We ran DFT (PBEsol) on α-CsReO4 (I41/amd) (remark: without LO-TO splitting) and found that its top optical phonon is 977 cm⁻¹.

When In4P2AsSb (#115) (-0.75% biaxial strain parallel to (001)) is calculated with PBE+D3(BJ) (remark: without LO-TO splitting), the top optical phonon is 309 cm⁻¹.

We ran DFT (PBEsol) on anatase TiO2 (#141) (-3% biaxial strain parallel to (001)) (remark: without LO-TO splitting) and found that its top optical phonon is 692 cm⁻¹. In the lab, unstrained TiO2 (anatase, I41/amd) shows a highest zone-centre phonon of 639 cm⁻¹ (powder, Raman).

When TlAlSSe (#123) is calculated with PET-OMat-S (machine-learned potential) (remark: without LO-TO splitting), the top optical phonon is 191 cm⁻¹.

When LiCoF4 (#141) is calculated with MACE-MPA-0 (machine-learned potential) (remark: without LO-TO splitting), the top optical phonon is 480 cm⁻¹.

We ran MACE-MPA-0 (machine-learned potential) on PbSrHf2O6 (P4/mmm) (remark: without LO-TO splitting) and found that its top optical phonon is 769 cm⁻¹.

When PtPdSi (#189) (-1% biaxial strain parallel to (0001)) is calculated with SevenNet-l3i5 (machine-learned potential) (remark: without LO-TO splitting), the top optical phonon is 363 cm⁻¹.

We ran r2SCAN meta-GGA on cotunnite-type ZrO2 (Pnma) (remark: without LO-TO splitting) and found that its top optical phonon is 691 cm⁻¹. Experimentally, ZrO2 (monoclinic, P21/c) has a highest zone-centre phonon of 757 cm⁻¹ (highest Raman-active mode, Raman spectroscopy).